Relaxed structures from a DFT study of interstitial Ag in BP (F-43m)

They can include metastable forms and reference structures, such as a clean host or a free molecule. Learned potentials proposed many of the starting structures, and made any amorphous part.

A periodic cell (AgB27P27, charge +1), relaxed in r2SCAN with forces of up to 0.16 eV/Å left:
55
Lattice="-6.8043 0 6.8043 0 6.8043 6.8043 -6.8043 6.8043 0" pbc="T T T"
B -2.273 2.272 0.064
B -4.577 4.575 0.066
B -6.828 6.825 0.056
B -2.283 0.047 2.293
B -4.557 2.291 2.305
B -0.045 2.282 2.292
B -6.803 4.564 2.291
B -2.292 4.554 2.305
B -4.568 6.797 2.291
P -3.424 3.423 3.428
P -5.691 5.687 3.429
P -7.962 7.962 3.429
B -4.588 0.057 4.601
B -6.794 2.26 4.599
B -2.293 2.292 4.567
B -4.556 4.553 4.568
B -0.056 4.584 4.6
B -6.826 6.826 4.561
B -2.262 6.791 4.597
B -9.048 4.62 4.671
B -4.612 9.041 4.663
P -5.69 3.422 5.694
P -7.936 5.714 5.71
P -3.424 5.687 5.693
P -5.712 7.937 5.709
P -10.227 7.963 5.696
P -7.964 10.226 5.696
B -4.578 2.271 6.808
B -6.833 4.554 6.829
B -2.272 4.574 6.808
B -9.096 6.817 6.828
B -4.555 6.832 6.828
B -6.817 9.094 6.827
P -10.229 10.225 7.802
P -5.736 5.735 7.911
P -7.916 7.915 7.908
P -7.961 3.427 7.965
P -10.224 5.689 7.965
P -12.492 7.964 7.976
P -3.429 7.961 7.965
P -5.692 10.223 7.965
P -7.968 12.489 7.977
B -4.685 4.688 9.045
B -8.969 8.957 9.036
B -6.825 6.824 9.103
Ag -10.216 10.228 10.138
P -7.96 5.689 10.229
P -10.196 7.81 10.231
P -5.692 7.96 10.23
P -7.814 10.191 10.233
P -12.637 10.26 10.238
P -10.261 12.643 10.24
P -7.957 7.954 12.513
P -12.503 12.5 12.514
P -10.231 10.23 12.634

A periodic cell (AgB27P27, charge +1), relaxed in r2SCAN with forces of up to 0.19 eV/Å left:
55
Lattice="-6.8043 0 6.8043 0 6.8043 6.8043 -6.8043 6.8043 0" pbc="T T T"
B -2.318 4.562 2.316
B -4.485 6.735 2.326
B -6.659 8.784 2.556
P -3.412 3.391 3.41
P -5.677 5.652 3.416
P -7.996 7.888 3.436
B -4.517 4.545 4.529
B -6.821 6.802 4.541
B -2.242 6.787 4.572
B -4.492 9.024 4.61
B -9.085 9.064 4.551
B -6.817 11.317 4.577
P -5.672 3.414 5.553
P -7.998 5.723 5.606
P -10.204 7.906 5.648
P -3.396 5.659 5.684
P -5.679 7.92 5.685
P -7.95 10.185 5.684
B -6.908 4.695 6.69
B -9.09 6.803 6.815
B -4.524 6.813 6.807
B -11.264 9 6.786
B -6.811 9.058 6.823
B -2.313 9.052 6.797
B -9.063 11.329 6.816
B -4.543 11.321 6.827
B -6.812 13.566 6.831
P -8.201 3.544 7.835
Ag -5.99 3.291 7.941
P -10.215 5.66 7.949
P -5.691 5.775 7.926
P -7.949 7.929 7.944
P -3.411 7.93 7.946
P -10.133 10.181 7.949
P -5.681 10.191 7.947
P -12.419 7.748 7.987
P -7.948 12.452 7.951
B -6.826 6.814 9.1
B -9.06 9.044 9.105
B -4.545 9.064 9.086
B -11.313 11.338 9.125
B -6.808 11.324 9.09
B -9.095 13.585 9.077
P -7.93 5.647 10.219
P -10.186 7.911 10.235
P -5.679 7.93 10.211
P -7.947 10.196 10.212
P -10.223 12.467 10.212
P -12.441 10.136 10.382
B -6.819 9.056 11.335
B -9.097 11.329 11.338
B -11.36 13.589 11.35
P -7.924 7.936 12.505
P -10.212 10.189 12.483
P -12.481 12.453 12.487

A periodic cell (AgB64P64, charge +1), relaxed in r2SCAN with forces of up to 0.13 eV/Å left:
129
Lattice="-9.0723 0 9.0723 0 9.0723 9.0723 -9.0723 9.0723 0" pbc="T T T"
B -0.004 0.004 0.007
B -2.266 2.266 0.007
B -4.516 4.516 0.043
B -6.826 6.826 0.043
B -2.268 0.002 2.27
B -4.535 2.27 2.271
B -0.001 2.268 2.271
B -6.804 4.538 2.275
B -2.269 4.535 2.271
B -9.073 6.807 2.272
B -4.538 6.804 2.274
B -6.807 9.074 2.272
P -3.403 3.403 3.405
P -5.671 5.671 3.408
P -7.938 7.938 3.405
P -10.207 10.207 3.406
B -4.518 0.042 4.519
B -6.805 2.273 4.541
B -2.27 2.27 4.537
B -9.068 4.536 4.54
B -4.537 4.537 4.539
B -0.042 4.518 4.519
B -11.3 6.823 4.52
B -6.805 6.805 4.539
B -2.273 6.805 4.541
B -9.072 9.073 4.536
B -4.537 9.069 4.54
B -6.823 11.301 4.521
P -5.671 3.406 5.673
P -7.936 5.67 5.673
P -3.406 5.67 5.673
P -10.193 7.949 5.674
P -5.67 7.935 5.673
P -12.465 10.22 5.675
P -7.949 10.194 5.675
P -10.22 12.465 5.675
B -6.832 0.048 6.835
B -9.072 2.271 6.81
B -4.538 2.273 6.807
B -11.294 4.511 6.835
B -6.805 4.537 6.807
B -2.273 4.538 6.807
B -9.069 6.803 6.806
B -4.537 6.805 6.808
B -0.047 6.83 6.833
B -11.33 9.084 6.806
B -6.803 9.069 6.806
B -2.27 9.073 6.811
B -9.083 11.331 6.806
B -4.513 11.296 6.834
B -13.526 6.882 6.913
B -6.88 13.529 6.902
P -7.938 3.403 7.942
P -5.671 5.67 7.937
P -7.937 7.937 7.938
P -3.404 7.938 7.942
P -10.206 10.206 7.942
P -12.476 12.475 7.939
P -10.192 5.671 7.954
P -12.434 7.981 7.982
P -14.743 10.222 7.953
P -5.671 10.192 7.953
P -7.979 12.436 7.98
P -10.222 14.743 7.953
B -6.806 2.271 9.076
B -9.072 4.536 9.076
B -4.537 4.537 9.07
B -11.332 6.806 9.085
B -6.804 6.804 9.071
B -2.27 6.807 9.076
B -13.61 9.083 9.085
B -9.071 9.071 9.073
B -4.535 9.073 9.075
B -11.342 11.341 9.072
B -6.805 11.332 9.084
B -9.083 13.61 9.085
P -10.206 3.403 10.21
P -12.465 5.672 10.222
P -7.952 5.673 10.195
P -14.743 7.949 10.222
P -10.209 7.939 10.206
P -5.673 7.951 10.194
P -17.01 10.208 10.21
P -12.473 10.203 10.207
P -7.94 10.209 10.206
P -3.404 10.207 10.21
P -14.741 12.463 10.196
P -10.204 12.472 10.206
P -5.672 12.465 10.222
P -12.464 14.74 10.195
P -7.949 14.742 10.222
P -10.207 17.01 10.21
B -6.83 4.513 11.297
B -9.088 6.807 11.329
B -4.513 6.829 11.297
B -11.343 9.07 11.345
B -6.806 9.088 11.329
B -13.607 11.326 11.329
B -9.071 11.342 11.345
B -11.326 13.608 11.329
P -14.748 14.745 12.305
P -7.993 7.993 12.426
P -12.422 12.423 12.426
P -10.221 5.673 12.467
P -12.477 7.936 12.479
P -14.74 10.194 12.467
P -10.208 10.206 12.476
P -5.673 10.221 12.467
P -17.012 12.474 12.478
P -7.937 12.475 12.478
P -10.193 14.74 12.467
P -12.474 17.012 12.478
B -6.927 6.917 13.522
B -13.495 13.485 13.533
B -9.088 9.088 13.611
B -11.326 11.327 13.611
P -10.223 7.951 14.745
P -12.463 10.193 14.745
P -7.952 10.222 14.745
P -14.732 12.322 14.75
P -10.193 12.463 14.745
P -17.167 14.754 14.747
Ag -14.737 14.755 14.683
P -14.755 17.171 14.749
P -12.317 14.732 14.752
P -10.207 10.207 17.013
P -12.471 12.47 17.019
P -17.016 17.015 17.019
P -14.742 14.743 17.155

A periodic cell (AgB27P27, charge +1), relaxed in HSE06:
55
Lattice="-6.8043 0 6.8043 0 6.8043 6.8043 -6.8043 6.8043 0" pbc="T T T"
B -2.273 2.272 0.064
B -4.577 4.575 0.066
B -6.828 6.825 0.056
B -2.283 0.047 2.293
B -4.557 2.291 2.305
B -0.045 2.282 2.292
B -6.803 4.564 2.291
B -2.292 4.554 2.305
B -4.568 6.797 2.291
P -3.424 3.423 3.428
P -5.691 5.687 3.429
P -7.962 7.962 3.429
B -4.588 0.057 4.601
B -6.794 2.26 4.599
B -2.293 2.292 4.567
B -4.556 4.553 4.568
B -0.056 4.584 4.6
B -6.826 6.826 4.561
B -2.262 6.791 4.597
B -9.048 4.62 4.671
B -4.612 9.041 4.663
P -5.69 3.422 5.694
P -7.936 5.714 5.71
P -3.424 5.687 5.693
P -5.712 7.937 5.709
P -10.227 7.963 5.696
P -7.964 10.226 5.696
B -4.578 2.271 6.808
B -6.833 4.554 6.829
B -2.272 4.574 6.808
B -9.096 6.817 6.828
B -4.555 6.832 6.828
B -6.817 9.094 6.827
P -10.229 10.225 7.802
P -5.736 5.735 7.911
P -7.916 7.915 7.908
P -7.961 3.427 7.965
P -10.224 5.689 7.965
P -12.492 7.964 7.976
P -3.429 7.961 7.965
P -5.692 10.223 7.965
P -7.968 12.489 7.977
B -4.685 4.688 9.045
B -8.969 8.957 9.036
B -6.825 6.824 9.103
Ag -10.216 10.228 10.138
P -7.96 5.689 10.229
P -10.196 7.81 10.231
P -5.692 7.96 10.23
P -7.814 10.191 10.233
P -12.637 10.26 10.238
P -10.261 12.643 10.24
P -7.957 7.954 12.513
P -12.503 12.5 12.514
P -10.231 10.23 12.634

A periodic cell (AgB27P27, net moment 1 μB), relaxed in HSE06:
55
Lattice="-6.8043 0 6.8043 0 6.8043 6.8043 -6.8043 6.8043 0" pbc="T T T"
B -2.274 2.272 0.067
B -4.577 4.575 0.068
B -6.827 6.825 0.054
B -2.285 0.049 2.294
B -4.556 2.292 2.31
B -0.048 2.283 2.293
B -6.8 4.564 2.293
B -2.294 4.553 2.31
B -4.566 6.796 2.292
P -3.424 3.423 3.424
P -5.69 5.686 3.427
P -7.964 7.964 3.427
B -4.587 0.059 4.602
B -6.792 2.26 4.602
B -2.294 2.292 4.571
B -4.555 4.553 4.571
B -0.057 4.584 4.601
B -6.826 6.826 4.565
B -2.263 6.788 4.6
B -9.045 4.62 4.672
B -4.613 9.039 4.665
P -5.692 3.423 5.691
P -7.934 5.717 5.713
P -3.425 5.688 5.691
P -5.716 7.935 5.711
P -10.228 7.962 5.691
P -7.962 10.227 5.691
B -4.578 2.27 6.808
B -6.834 4.555 6.835
B -2.272 4.574 6.808
B -9.097 6.817 6.834
B -4.555 6.833 6.834
B -6.818 9.095 6.834
P -10.228 10.225 7.8
P -5.738 5.737 7.909
P -7.912 7.911 7.907
P -7.963 3.428 7.962
P -10.224 5.687 7.962
P -12.493 7.963 7.972
P -3.43 7.963 7.962
P -5.691 10.223 7.962
P -7.966 12.491 7.973
B -4.687 4.689 9.045
B -8.966 8.954 9.039
B -6.826 6.824 9.111
Ag -10.218 10.228 10.139
P -7.959 5.69 10.225
P -10.196 7.806 10.23
P -5.694 7.959 10.225
P -7.81 10.191 10.232
P -12.642 10.261 10.233
P -10.262 12.648 10.234
P -7.956 7.954 12.507
P -12.502 12.5 12.507
P -10.231 10.229 12.631

A periodic cell (AgB27P27, charge +1), relaxed in DD-RSH-CAM with forces of up to 0.12 eV/Å left:
55
Lattice="-6.8043 0 6.8043 0 6.8043 6.8043 -6.8043 6.8043 0" pbc="T T T"
B -2.273 2.272 0.064
B -4.577 4.575 0.066
B -6.828 6.825 0.056
B -2.283 0.047 2.293
B -4.557 2.291 2.305
B -0.045 2.282 2.292
B -6.803 4.564 2.291
B -2.292 4.554 2.305
B -4.568 6.797 2.291
P -3.424 3.423 3.428
P -5.691 5.687 3.429
P -7.962 7.962 3.429
B -4.588 0.057 4.601
B -6.794 2.26 4.599
B -2.293 2.292 4.567
B -4.556 4.553 4.568
B -0.056 4.584 4.6
B -6.826 6.826 4.561
B -2.262 6.791 4.597
B -9.048 4.62 4.671
B -4.612 9.041 4.663
P -5.69 3.422 5.694
P -7.936 5.714 5.71
P -3.424 5.687 5.693
P -5.712 7.937 5.709
P -10.227 7.963 5.696
P -7.964 10.226 5.696
B -4.578 2.271 6.808
B -6.833 4.554 6.829
B -2.272 4.574 6.808
B -9.096 6.817 6.828
B -4.555 6.832 6.828
B -6.817 9.094 6.827
P -10.229 10.225 7.802
P -5.736 5.735 7.911
P -7.916 7.915 7.908
P -7.961 3.427 7.965
P -10.224 5.689 7.965
P -12.492 7.964 7.976
P -3.429 7.961 7.965
P -5.692 10.223 7.965
P -7.968 12.489 7.977
B -4.685 4.688 9.045
B -8.969 8.957 9.036
B -6.825 6.824 9.103
Ag -10.216 10.228 10.138
P -7.96 5.689 10.229
P -10.196 7.81 10.231
P -5.692 7.96 10.23
P -7.814 10.191 10.233
P -12.637 10.26 10.238
P -10.261 12.643 10.24
P -7.957 7.954 12.513
P -12.503 12.5 12.514
P -10.231 10.23 12.634

A periodic cell (AgB27P27, net moment 1 μB), relaxed in DD-RSH-CAM:
55
Lattice="-6.8043 0 6.8043 0 6.8043 6.8043 -6.8043 6.8043 0" pbc="T T T"
B -2.274 2.272 0.067
B -4.577 4.575 0.068
B -6.827 6.825 0.054
B -2.285 0.049 2.294
B -4.556 2.292 2.31
B -0.048 2.283 2.293
B -6.8 4.564 2.293
B -2.294 4.553 2.31
B -4.566 6.796 2.292
P -3.424 3.423 3.424
P -5.69 5.686 3.427
P -7.964 7.964 3.427
B -4.587 0.059 4.602
B -6.792 2.26 4.602
B -2.294 2.292 4.571
B -4.555 4.553 4.571
B -0.057 4.584 4.601
B -6.826 6.826 4.565
B -2.263 6.788 4.6
B -9.045 4.62 4.672
B -4.613 9.039 4.665
P -5.692 3.423 5.691
P -7.934 5.717 5.713
P -3.425 5.688 5.691
P -5.716 7.935 5.711
P -10.228 7.962 5.691
P -7.962 10.227 5.691
B -4.578 2.27 6.808
B -6.834 4.555 6.835
B -2.272 4.574 6.808
B -9.097 6.817 6.834
B -4.555 6.833 6.834
B -6.818 9.095 6.834
P -10.228 10.225 7.8
P -5.738 5.737 7.909
P -7.912 7.911 7.907
P -7.963 3.428 7.962
P -10.224 5.687 7.962
P -12.493 7.963 7.972
P -3.43 7.963 7.962
P -5.691 10.223 7.962
P -7.966 12.491 7.973
B -4.687 4.689 9.045
B -8.966 8.954 9.039
B -6.826 6.824 9.111
Ag -10.218 10.228 10.139
P -7.959 5.69 10.225
P -10.196 7.806 10.23
P -5.694 7.959 10.225
P -7.81 10.191 10.232
P -12.642 10.261 10.233
P -10.262 12.648 10.234
P -7.956 7.954 12.507
P -12.502 12.5 12.507
P -10.231 10.229 12.631
